Simulation summary

LiCrC2O6 (space group R32, No. 155) was studied in PET-OMat-S (machine-learned potential) (remark: without LO-TO splitting), where its maximum zone-center phonon frequency (no LO-TO splitting) equals 1410 1/cm.
wurtzite SiGe (space group P63mc) (-1.6% biaxial strain in the (0001) plane) was studied in GGA-PBE (remark: without LO-TO splitting), where its maximum zone-center phonon frequency (no LO-TO splitting) equals 412 1/cm. Measurements on Si0.5Ge0.5 (diamond-type random alloy, Fd-3m) find a highest zone-centre phonon of 490 cm⁻¹ (film, 300 K, Raman scattering).
Within GGA-PBEsol, ordered ZnS0.5Se0.5 (space group P3m1, No. 156) (+1.2% equibiaxial strain in (0001)) (remark: without LO-TO splitting) is found to have a maximum zone-center phonon frequency (no LO-TO splitting) of 328 1/cm.
WGe2SiO8 (space group C2/m) was studied in LDA (remark: without LO-TO splitting), where its maximum zone-center phonon frequency (no LO-TO splitting) equals 814 1/cm.
alpha-Li2O was studied in r²SCAN+D3(BJ) (remark: doubtful; without LO-TO splitting), where its maximum zone-center phonon frequency (no LO-TO splitting) equals 561 1/cm. Experimentally, it has a highest zone-centre phonon of 520 cm⁻¹ (antifluorite, powder, Raman spectroscopy).
Within PET-OMAD-S (machine-learned potential), LuNbSi2 (space group Pmc2_1, No. 26) (remark: without LO-TO splitting) is found to have a maximum zone-center phonon frequency (no LO-TO splitting) of 417 1/cm.
ordered PbSe0.5Te0.5 (space group P3m1, No. 156) (with the lattice vectors of Hg2SeTe) was studied in MACE-MPA-0 (machine-learned potential) (remark: without LO-TO splitting), where its maximum zone-center phonon frequency (no LO-TO splitting) equals 130 1/cm.
Within r²SCAN+D3(BJ), wurtzite AlN (space group P6_3mc, No. 186) (remark: without LO-TO splitting) is found to have a maximum zone-center phonon frequency (no LO-TO splitting) of 747 1/cm. When AlN (F-43m) is measured, the highest zone-centre phonon is 646 cm⁻¹ (film, infrared spectroscopic ellipsometry).
Within LDA, ReMoO6 (space group P4/mmm, No. 123) (remark: without LO-TO splitting) is found to have a maximum zone-center phonon frequency (no LO-TO splitting) of 970 1/cm.
Within LDA, a sheet of ReSeTe (remark: without LO-TO splitting) is found to have a maximum zone-center phonon frequency (no LO-TO splitting) of 259 1/cm.
Within r²SCAN, Cd2AgZn (space group Fm-3m, No. 225) (remark: without LO-TO splitting) is found to have a maximum zone-center phonon frequency (no LO-TO splitting) of 128 1/cm.
NaCl-type InTe (+1% (001) biaxial strain, out-of-plane dimension fixed) was studied in GGA-PBE (remark: without LO-TO splitting), where its maximum zone-center phonon frequency (no LO-TO splitting) equals 79 1/cm.
NaLaTi2O6 (space group P4/mmm) was studied in MACE-MPA-0 (machine-learned potential) (remark: without LO-TO splitting), where its maximum zone-center phonon frequency (no LO-TO splitting) equals 781 1/cm.
ordered Ge0.125Si0.875 (space group P-43m, No. 215) was studied in GGA-PBE (remark: without LO-TO splitting), where its maximum zone-center phonon frequency (no LO-TO splitting) equals 491 1/cm.
Al7P3As2Sb2 (space group R3m) was studied in SevenNet-0 (machine-learned potential) (remark: without LO-TO splitting), where its maximum zone-center phonon frequency (no LO-TO splitting) equals 417 1/cm.
HfGeO4 (space group Cmmm, No. 65) was studied in PET-OMAD-S (machine-learned potential) (remark: without LO-TO splitting), where its maximum zone-center phonon frequency (no LO-TO splitting) equals 791 1/cm.
SnPt3 (space group Pm-3m, No. 221) (with the lattice vectors of VPt3) was studied in PET-OMat-S (machine-learned potential) (remark: without LO-TO splitting), where its maximum zone-center phonon frequency (no LO-TO splitting) equals 219 1/cm.
Within GGA-PBE, Ga2S2Se (space group Imm2, No. 44) (remark: without LO-TO splitting) is found to have a maximum zone-center phonon frequency (no LO-TO splitting) of 331 1/cm.
Within MACE-MPA-0 (machine-learned potential), ordered Sc0.5In0.5N (space group R-3m, No. 166) (+2% equibiaxial strain in (0001)) (remark: without LO-TO splitting) is found to have a maximum zone-center phonon frequency (no LO-TO splitting) of 469 1/cm.
Hf2Zr2C3As (space group R-3m) was studied in PET-MAD-S 1.6 (machine-learned potential) (remark: without LO-TO splitting), where its maximum zone-center phonon frequency (no LO-TO splitting) equals 604 1/cm.
MgCdTe2 (space group P-4m2) was studied in GGA-PBE (remark: without LO-TO splitting), where its maximum zone-center phonon frequency (no LO-TO splitting) equals 247 1/cm.
Within GGA-PBEsol, TiCo2Al (space group P4/mmm, No. 123) (-2.4% uniaxial strain parallel to [001]) (remark: without LO-TO splitting) is found to have a maximum zone-center phonon frequency (no LO-TO splitting) of 429 1/cm.
Within PET-MAD-S 1.6 (machine-learned potential), B2 RuSi (-3% uniaxial strain parallel to [110]) (remark: without LO-TO splitting) is found to have a maximum zone-center phonon frequency (no LO-TO splitting) of 301 1/cm.
Fe2Co2PdNi (space group P4/mmm, No. 123) was studied in MACE-MPA-0 (machine-learned potential) (remark: without LO-TO splitting), where its maximum zone-center phonon frequency (no LO-TO splitting) equals 226 1/cm.